Simulation summary

CaAu2Ge2 [I4/mmm] | r2SCAN | mean atomic volume: 20.4 Å^3/atom; vs experiment: volume = 20.08 Å³/atom (diffraction)